DFT results

Formula & Symmetry & System & lab value & Theory & Remark & Result \\
\hline
Ca6SO2I6 & P-31m & - & - & LDA & doubtful: it includes the strain energy of another functional's geometry & enthalpy of formation -2.20 eV atom⁻¹ \\
SnCd$_2$S$_2$Se & #107 & - & - & HSE06 & - & theoretical E$_g$ 0.00 eV \\
Fe-Ga-Al compound FeGa$_4$Al & #140 & +3% uniaxial strain along [110] & - & WC & - & electronic DOS in a window of about ±0.4 eV centered on the Fermi energy 0.596 states/eV per atom; spin polarization ratio near the Fermi energy -15.76 %; largest atomic spin magnetic moment 0.467 μ_B \\
Rb$_2$MgGeS$_4$ & #121 & - & - & B1WC & - & theoretical minimum vertical band gap 4.165 eV \\
NiBiNO & P4/nmm & at 3 GPa & - & r2SCAN+rVV10 & - & theoretical E$_g$ 0.00 eV \\
Ga₂NNiPt & P4/mmm & pressurized to 10 GPa & - & PBEsol & - & elastic tensor component C$_{33}$ 443.7 GPa; elastic tensor component C$_{44}$ 9.94 GPa; isotropic Poisson ratio (VRH) 0.431 \\
nickel iron selenide NiFe$_2$Se$_4$ & #12 & -2.25% biaxial strain in the (001) plane & - & PBEsol & - & electronic DOS in a window of about ±0.2 eV centered on the Fermi energy 0.762 states/eV per atom; spin polarization ratio near the Fermi energy -0.72 %; largest atomic spin magnetic moment 0.720 μ_B; strain energy E$_s$ 9.944 meV atom⁻¹; average in-plane normal stress (+ tensile, − compressive) -4.691 GPa \\
VFe2 & Fd-3m & - & - & MACE-MPA-0 (machine-learned potential) & - & longitudinal wave velocity of the polycrystalline aggregate 5.709 km s⁻¹; transverse elastic wave velocity in the polycrystal 3.137 km s⁻¹; θ$_D$ from elastic constants 454.0 K \\
Ta-W-Co compound TaWCo$_6$ & #25 & - & - & PET-OMat-S (machine-learned potential) & - & average volume per atom 11.9 Å³/atom \\
potassium lithium thallium antimonide KLiTlSb & #160 & - & - & PBEsol & without LO-TO splitting & highest-frequency Γ mode without LO–TO splitting 357 cm^-1 \\
barium cadmium titanium selenide BaCdTiSe$_4$ & #11 & -1% biaxial strain in the (100) plane & - & r2SCAN & - & theoretical minimum vertical band gap 1.844 eV \\
Mo₂ReS₄Se₂ & P3m1 & - & - & HSE06+D3(BJ) & - & electronic DOS in a window of about ±0.2 eV centered on the Fermi energy 0.262 states/eV per atom \\
Li$_2$BaSiO$_4$ & #121 & - & - & TASK & doubtful: the result may have an error that comes from the set-up or the analysis & m$_e$* 1.00 m_e \\
calcium tin oxide Ca$_4$Sn$_3$O$_{10}$ & #139 & - & - & MS2 & doubtful: it includes the strain energy of another functional's geometry & enthalpy of formation -2.42 eV atom⁻¹ \\
Mg$_3$BN$_3$ & #123 & - & - & WC & - & elastic tensor component C$_{44}$ 22.78 GPa; isotropic Poisson ratio (VRH) 0.306; longitudinal wave velocity of the polycrystalline aggregate 8.319 km s⁻¹; transverse elastic wave velocity in the polycrystal 4.398 km s⁻¹; θ$_D$ from elastic constants 660.1 K \\
Heusler FeCo$_2$Ga & - & at 6 GPa & FeCo2Ga (Fm-3m) at ambient pressure: saturation moment per atom = 1.26 μB & WC & - & magnetization M 1.24 μB/atom \\